Calculated properties

* Cd4SnS5 (I4/mmm), (110) surface, 10.9 Å film: r²SCAN EA 4.26 eV
* Zr2CuGe4 (Cmcm), Al substituting for Ge (site 2 of 4), 6.25% Al: PBEsol DOS within ~0.4 eV of E_F 0.334 states/eV per atom
* In2PBi (I-42d), (110) surface, 8.9 Å thick layer: PBEsol surface energy σ 0.45 J m⁻²
* PbGeTeO6 (P312): LDA CBM effective mass 0.39 mₑ
* chalcopyrite AgGaS2 (I-42d), Nb substituting for Ag, 1 in 8: LDA (remark: doubtful: it includes the strain energy of another functional's geometry) energy of substitution 1.83 eV
* 4H hexagonal Ag: CHGNet 0.3.0 (machine-learned potential) V/N 18.0 Å3/atom; vs experimental value: volume 18.04 Å³/atom (diffraction)
* uranium vanadium oxide UV2O6 (P-31m), Nb_V center, x_Nb = 16.7%: PBEsol a 4.972 Å, length of lattice vector c 4.849 Å, average bond length at the dopant site (6 nearest neighbors) 1.989 Å, relative variation of the volume per atom 2.695 %
* Pb6Se5Te (C2/m), Vac_Pb^{0} center (site 1 of 2), 36-site supercell: HSE06 computed maximum gap around the Fermi energy 1.006 eV, computed HOMO-LUMO energy gap ΔE_HL 0.000 eV